Compound  Symmetry  Theory  Incompressibility [GPa]  experiment
Mg5Al6O14  R3  r2SCAN  173  -
ZrN  R-3m  r2SCAN+rVV10  263  ZrN (Fm-3m): bulk modulus = 216 GPa (single crystal, from measured single-crystal elastic constants)
rhombohedral NaCa₃Zr₄N₈  #166  PBEsol  162  -
AlHf3S6  C2/m  r2SCAN+rVV10  63  -
monoclinic Tl₆Ti₂O₆Se  #12  r2SCAN+rVV10  19  -
Y3N2F2  R-3m  r2SCAN+D4  127  -
trigonal SrHf₂N₃  #164  r2SCAN  196  -
rhombohedral Gd₃O₃N  #160  r2SCAN  145  -
TiSnO3  I4  r2SCAN  60  TiSnO3 (R-3): bulk modulus = 23 GPa (synchrotron powder diffraction in a diamond anvil cell to 19 GPa)
trigonal ordered PtSe₁.₅S₀.₅  #164  r2SCAN+rVV10  46  -
cubic Hf₄N  #221  r2SCAN  153  -
LiCa4AlAs4  P21  r2SCAN  47  -
Ti5Ge2N8  R-3m  r2SCAN  128  -
tetragonal LiNiO₂  #141  r2SCAN+U  141  -
rhombohedral Ti₂Mo₂C₃  #166  r2SCAN  276  -
orthorhombic Cr₂O₃  #71  r2SCAN+U  190  Cr2O3 (eskolaite, corundum type, R-3c): bulk modulus = 231 GPa (300 K)
monoclinic Na₂CaTi₃W₃FeCo₅As₉  #8  r2SCAN  102  -
HfTaWSb  Cmcm  r2SCAN+rVV10  179  -
tetragonal Mg₂ZnN₂  #139  r2SCAN  92  -
hexagonal SrAs  #189  r2SCAN+rVV10  45  -
Na4Ga3Si3O12Br  P-43n  r2SCAN  61  -
cubic Ca₃InO₄  #221  r2SCAN  118  -
triclinic LiMo₂O₆  #2  r2SCAN+U  110  -
Pt2IrTeSe5  Cm  r2SCAN  54  -